Simulation summary

At the SevenNet-l3i5 (machine-learned potential) level, Zn$_{3}$S$_{2}$Se (space group P6$_{3}$mc) (under an applied pressure of 6 GPa) shows a mean atomic volume of 19.8 Å³/atom.
According to PET-OMat-S (machine-learned potential), intermetallic Pd$_{20}$AgAu$_{3}$ (space group I4/mmm) (+1.6% [110] uniaxial strain) has a mean atomic volume of 15.8 Å³/atom.
At the r2SCAN+D3(BJ) level, C$_{16}$H$_{4}$Cl$_{4}$N$_{4}$ (space group P$\bar{1}$) (biaxially strained by +1% in the (010) plane) shows a mean atomic volume of 12.6 Å³/atom. Experimentally, unstrained C16H4Cl4N4 (P-1) has a volume of 12.89 Å³/atom (296 K, diffraction).
According to rVV10, the tantalum rhenium telluride Ta$_{4}$ReTe$_{10}$ (space group Cm) has a mean atomic volume of 27.7 Å³/atom.
According to vdW-DF2, Ti2WP2 (space group P4/mbm) has a mean atomic volume of 15.3 Å³/atom.
At the MACE-MPA-0 (machine-learned potential) level, the copper thallium aluminum selenide Cu$_{2}$TlAlSe$_{4}$ (space group Ama2) shows a mean atomic volume of 24.4 Å³/atom.
At the MACE-MPA-0 (machine-learned potential) level, NaAgO2 (space group Pmmm) shows a mean atomic volume of 13.5 Å³/atom.
At the GGA-PBEsol level, the yttrium tantalum oxide YTaO$_{4}$ (space group Cmc2$_{1}$) shows a mean atomic volume of 13.1 Å³/atom. In experiments on YTaO4 (P2/c), the volume is 12.21 Å³/atom (diffraction).